Computed values

When a neutral Li interstitial in scandium indium nitride (ScInN2) [C2/c] (32-atom host supercell, chemical potentials taken from the elemental phases) is calculated with WC (remark: doubtful: it includes the strain energy of another functional's geometry), the formation energy is 3.1 eV.
When Cl9Nb2S4Tl5 [Immm] is calculated with MS0, the computed maximum bandgap in the neighbourhood of the Fermi energy is 1.996 eV and the computed occupied-unoccupied gap is 1.996 eV.
When calcium manganese rhenium oxide (Ca2MnRe3O16) [Cm] is calculated with rVV10, the GH is 14.66 GPa, the VRH-averaged elastic modulus E is 36.57 GPa, the highest zone-center phonon frequency of the computed cell is 985.4 cm⁻¹, the excess enthalpy over a mechanical mixture of P-3m1 CaMn2O8 and P-3m1 CaRe2O8 is 1.244 meV/atom, the isotropic Poisson ratio (VRH) is 0.247 and the aggregate compressional wave velocity VP is 3.093 km s⁻¹.
When a neutral Li interstitial in beryllium mercury zinc telluride (BeHgZn2Te4) [I-4] (32-atom host supercell, chemical potentials taken from the elemental phases) is calculated with PBEsol, the formation energy is 0.1 eV.
We ran LDA on Al replacing Ni in hafnium nickel silicide (HfNi2Si2) [I4/mmm] (1 out of 10) (remark: doubtful: it includes the strain energy of another functional's geometry) and found that its substitution energy E_sub is 1.1 eV.
We ran r2SCAN+D3(BJ)-ATM on the (101) surface of Sc5Cu4Al [P4/mmm] (12.6 Å film) and found that its surface formation energy is 1.9 J/m2.
When a (100)-oriented surface of Au2AgIn2 intermetallic [Pmmn] (9.2 Å thick film) is calculated with HSE06, the computed band gap is 0.0 eV.
When Hg replacing Ga in D03 Fe3Ga (25% Hg-doped) is calculated with LDA (VWN) (remark: doubtful: the average over energy may be far from the value at the Fermi level itself, and can even change the other way), the average DOS within approximately ±0.4 eV of the Fermi level is 1.032 states/eV per atom and the spin polarization around the Fermi energy is -26.68 %.
We ran PBEsol on sodium zirconium selenide (Na2ZrSe3) [C2/m] and found that its volume per atom is 23 Å^3/atom. Experimentally, it has a volume of 23.81 Å³/atom (diffraction).
We ran LDA on AsIrTe(001) surface [P2_1/c] (6.2 Å thick film) (remark: doubtful: it includes the strain energy of another functional's geometry) and found that its surface formation energy is 1.0 J/m2.
When Au substituting for Sn in Ruddlesden-Popper Ba2SnO4 [I4/mmm] (1 in 5) is calculated with HSE06, the computed occupied-unoccupied gap is 1.444 eV, the total magnetic moment per cell is 1 Bohr magnetons and the highest spin moment of any atom is 0.421 Bohr magnetons.
We ran LDA on Ag2BrCl [I-42d] and found that its computed band gap is 0.9 eV.
When a (110)-oriented surface of Y2PtIn intermetallic [P4/mmm] (5.0 Å thick film) is calculated with r2SCAN, the surface formation energy is 1.0 J/m2.
We ran HSE06 on Cu3Al4 intermetallic [R3m] and found that its computed band gap is 0.0 eV.
When a (110)-oriented surface of AgAuPdSn intermetallic [F-43m] (9.2 Å thick film) is calculated with r2SCAN+rVV10, the work function Φ is 4.5 eV.
When Te substituting for Ca in CaAl2O4 [P21/m] (1 in 4) is calculated with HSE06, the cell length a is 5.583 Å, the length of lattice vector b is 3.775 Å, the c is 7.218 Å and the relative change in volume per atom is 3.360 %.
We ran r2SCAN+SOC on Cu replacing Pt (next to 12 Pt) in MgPt7 intermetallic [Fm-3m] (1 out of 28) (remark: doubtful: it includes the strain energy of another functional's geometry) and found that its substitution energy E_sub is 0.0 eV.
When a (10-10)-oriented surface of zirconium palladium silicide (ZrPdSi) [P-62m] (17.1 Å thick film) is calculated with r2SCAN+SOC, the average DOS within approximately ±0.2 eV of the Fermi level is 0.491 states/eV per atom.
When MgTi intermetallic [P4/nmm] is calculated with SCAN+rVV10, the computed band gap is 0.0 eV.
We ran SCAN+rVV10 on Lu replacing Sr in tetragonal strontium hafnate (1 out of 6) (remark: doubtful: it includes the strain energy of another functional's geometry) and found that its substitution energy E_sub is 2.7 eV.
We ran PET-MAD-S 1.6+D3(BJ) (machine-learned potential) on potassium yttrium chloride (K3YCl6) [R-3] and found that its stiffness matrix element C44 is 5.18 GPa, its isotropic Poisson ratio (VRH) is 0.355, its aggregate compressional wave velocity VP is 3.352 km s⁻¹, its transverse elastic wave velocity in the polycrystal is 1.587 km s⁻¹ and its Debye temperature from elastic constants is 167.6 K.
When Pt4NiAg [P4/mmm] is calculated with HSE06, the magnetic moment is 0.4 μB per atom.
We ran r2SCAN+SOC on a (010)-oriented surface of ScPtGa intermetallic [Pnma] (6.5 Å thick film) and found that its average DOS within approximately ±0.2 eV of the Fermi level is 0.580 states/eV per atom.
We ran r2SCAN on Al substituting for Zn in Ca2Cu4ZnGe3 [P-4m2] (1 in 4) and found that its average DOS within approximately ±0.4 eV of the Fermi level is 0.369 states/eV per atom.